Calculated properties

MgCd2WN4 in I-42m, on the lattice of MgZn2WN4 by M11 => calculated smallest direct gap 9.185 eV
BaCa3S4 in Cmmm by hybrid DFT (HSE06) => calculated smallest direct gap 3.232 eV
Hf1 O8 Si2 Sn1 in C2/m by hybrid DFT (HSE06) => calculated smallest direct gap 4.764 eV
Al1 In1 N6 Sc4 in P3m1 by hybrid DFT (HSE06) => calculated smallest direct gap 2.321 eV
RbScO2 in P4/nmm, at 3 GPa by hybrid DFT (HSE06) => calculated smallest direct gap 5.342 eV
B4PAsSb2 in I-42m, -1.5% biaxial strain in the (001) plane by hybrid DFT (HSE06) => calculated smallest direct gap 1.434 eV
In2GaP3 in R3 by hybrid DFT (HSE06) => calculated smallest direct gap 1.493 eV, hole mass (harmonic mean over directions) 0.240 m_e
K3Bi3Te2SSe3 in Cm by HISS => calculated smallest direct gap 1.999 eV
O4 Sn1 W1 in Pnna by DFT (r2SCAN) (remark: doubtful: two programs disagree under PBEsol) => calculated smallest direct gap 1.584 eV; vs experiment: O4 Sn1 W1 (β, cubic, P213): band gap = 2.6 eV
Cu2Bi2O2SSe in P4mm, +1.2% uniaxial strain along [001] by mTASK => calculated smallest direct gap 1.317 eV; vs experiment: unstrained BiCuOS0.5Se0.5 (alloy, P4/nmm): band gap = 0.89 eV (infrared diffuse reflectance)
La1 O9 Sc5 in Cm, uniaxial strain ∥ [010]: -0.8% by CAM-B3LYP+SOC => calculated smallest direct gap 8.168 eV
Al1 Pt2 Sb1 Zr2 in I-42d, cell parameters taken from Zr₂Ni₂AlSb by r2SCAN+rVV10 => calculated smallest direct gap 1.413 eV
HfTiSn2C4 in P3m1, -3% biaxial strain in the (11-20) plane, other dimensions held by hybrid DFT (HSE06) => calculated smallest direct gap 2.060 eV
Al2 Ir3 Mn3 Ta3 Tl1 in Imm2 by HISS => calculated smallest direct gap 1.708 eV
Ag1 Al2 Na1 S2 Te2 in C2 by hybrid DFT (HSE06) => calculated smallest direct gap 2.799 eV
ordered Mg₀.₅Cd₀.₅O in R3m, ε_biax = +3.6% in the (0001) plane, all other strains zero by B1WC => calculated smallest direct gap 1.946 eV
O3 Sr1 Zn2 in Immm, (001) in-plane biaxial strain of -4.5% by RS-DDH => calculated smallest direct gap 4.095 eV
Ag1 Cl6 Ir1 K2 in P-3m1, uniaxial strain ∥ [1-100]: +0.5% by DFT (r2SCAN) => calculated smallest direct gap 2.270 eV
ScNbO₄ (scandium niobate) in Cmc2₁ by hybrid DFT (HSE06) => calculated smallest direct gap 4.571 eV; vs experiment: ScNbO4 (P2/c): optical gap = 4.8 eV (from a fit with excitons, not a Tauc plot, at room temperature, by diffuse reflectance, on a powder)
Mg1 Se4 Si1 Tl2 in I-42m, (001) in-plane biaxial strain of -1% by hybrid DFT (HSE06) => calculated smallest direct gap 1.234 eV, energy relative to the unstrained cell 0.934 meV/atom, mean in-plane stress, positive in tension -0.555 GPa
Al₂CO (aluminum monoxycarbide) in I-42d by ωB97X => calculated smallest direct gap 8.192 eV
Mg3ZnO4 in P4/mmm, -3% uniaxial strain along [100] by B1WC => calculated smallest direct gap 5.084 eV
Ag1 Au1 Li2 S4 Zr1 in I222 by DFT (r2SCAN) => calculated smallest direct gap 2.239 eV
Ga2 In1 P3 in Cmc2₁, (100) in-plane biaxial strain of -1.2% by hybrid DFT (HSE06) => calculated smallest direct gap 1.975 eV